Mg2Pb4S3Se3 in C2/m, #12, in the unit cell of Pb4Cd2S3Se3
functional: MACE-MPA-0 (machine-learned potential)
remark: without LO-TO splitting
highest zone-center phonon: 211 cm-1

Au2Cs2Te4Th in C2/m, #12
functional: PBEsol
remark: without LO-TO splitting
highest zone-center phonon: 156 cm-1

Al2MoW5 in P-4m2, #115
functional: PBEsol
remark: without LO-TO splitting
highest zone-center phonon: 356 cm-1

LaO4Sb in C2/c, #15
functional: r2SCAN+D4
remark: without LO-TO splitting
highest zone-center phonon: 721 cm-1

AlMnSi in Pnma, #62
functional: PET-OMat-S (machine-learned potential)
remark: without LO-TO splitting
highest zone-center phonon: 503 cm-1

NbS2 in R-3m, #166, P = 1 GPa
functional: r2SCAN+D3(BJ)
remark: without LO-TO splitting
highest zone-center phonon: 406 cm-1
measured: NbS2 (3-layer polytype, R3m) at ambient pressure: highest zone-centre phonon 450 cm⁻¹ (Raman spectroscopy)

Y4Ti4Ga3Ge in I4mm, on the lattice of Y4Ti4Si3Ge
functional: r2SCAN
remark: without LO-TO splitting
highest zone-center phonon: 272 cm-1

PRhRu in F-43m, #216
functional: PET-OMAD-S (machine-learned potential)
remark: without LO-TO splitting
highest zone-center phonon: 349 cm-1

InLiMg2Se4 in Cm, #8
functional: PET-MAD-S 1.6 (machine-learned potential)
remark: without LO-TO splitting
highest zone-center phonon: 367 cm-1

CuLuSi in P63mc, #186, (0001) plane strained biaxially by +2%
functional: HSE06
remark: without LO-TO splitting
highest zone-center phonon: 295 cm-1

GaHf2P in P63/mmc, #194
functional: MACE-MPA-0 (machine-learned potential)
remark: without LO-TO splitting
highest zone-center phonon: 346 cm-1

PtSSe3Ti in Pm, #6
functional: r2SCAN+D3(BJ)
remark: without LO-TO splitting
highest zone-center phonon: 420 cm-1